CoNb2O3 (space group P4/mmm) / GGA-PBEsol / incompressibility: 249 GPa
HgIn2SnSe2S4 (space group I4_1/amd) / r²SCAN+rVV10 / incompressibility: 52 GPa
Ca2Al2SiO7 (C2AS) (space group P2_12_12_1) / r²SCAN / incompressibility: 109 GPa; vs measured: Ca2Al2SiO7 (alloy, P-421m): bulk modulus = 106.1 GPa (synchrotron X-ray diffraction)
Hg2Cd3SeS4 (space group I-4m2) / r²SCAN+rVV10 / incompressibility: 59 GPa
BaHf2N3 (space group P-3m1) / GGA-PBEsol / incompressibility: 176 GPa
Ba3(BO3)P (space group P63/mmc) / r²SCAN / incompressibility: 49 GPa
Cs3Al3Sb4 (space group P2_1/c) / r²SCAN / incompressibility: 19 GPa
CuCd2AlTe4 (space group I-42m) / r²SCAN / incompressibility: 47 GPa
BaSiF6 (space group R-3m) / r²SCAN+rVV10 / incompressibility: 68 GPa
ScIn7O12 (space group R-3) / r²SCAN / incompressibility: 178 GPa
BiRuS (space group P2_1/c) / r²SCAN / incompressibility: 126 GPa
Ba3SiO (space group R-3c) / r²SCAN+rVV10 / incompressibility: 44 GPa
KWO3 (space group Cmcm) / r²SCAN / incompressibility: 117 GPa
Sc2PtAs (space group Cmcm) / r²SCAN / incompressibility: 107 GPa
CuSeO4 (copper selenate) (space group P-1) / r²SCAN+U+rVV10 / incompressibility: 45 GPa
Pd30Rh6Te23 (space group P1) / r²SCAN / incompressibility: 87 GPa
ordered CaHf0.5Ti0.5O3 (space group R-3) / r²SCAN / incompressibility: 144 GPa
ordered In0.5GaAl0.5O3 (space group C2/c) / r²SCAN+rVV10 / incompressibility: 186 GPa
Ba4SrNiBi2 (space group Pbam) / r²SCAN+rVV10 / incompressibility: 27 GPa
Sc2Se2S (space group C2/m) / r²SCAN / incompressibility: 55 GPa
MgCoCrO4 (space group P4_122) / r²SCAN / incompressibility: 193 GPa
Bi(TeO3)I (space group P2_1/c) / r²SCAN+D4 / incompressibility: 26 GPa
NaSr4SnSe2S2 (space group P-42m) / r²SCAN / incompressibility: 40 GPa
MoAs2Te2 (space group P3m1) / r²SCAN+rVV10 / incompressibility: 33 GPa